Calculated properties

- Sr2InPO6 (space group Fm-3m), (110) surface, 10.9 Å film: HSE06@PBE calculated smallest direct gap 1.823 eV
- 2H-MoTe2 (space group P63/mmc), sheet, 1 layer: GGA-PBEsol electron affinity 3.8 eV; vs experimental value: MoTe2 (P63/mmc): electron affinity = 4.14 eV (film, 5.6 nm, UPS valence edge combined with the Tauc gap)
- (110)-oriented cubic MoNiSi surface (space group F-43m), film thickness 5.9 Å: GGA-PBE (remark: doubtful) density of states within about 0.2 eV of the Fermi level 0.546 states/eV per atom, largest spin moment on one atom 0.000 μB
- SiS2 (space group P42/nmc), sheet, 4 layers: PBE+D3(BJ) mean electron mass 0.27 m_e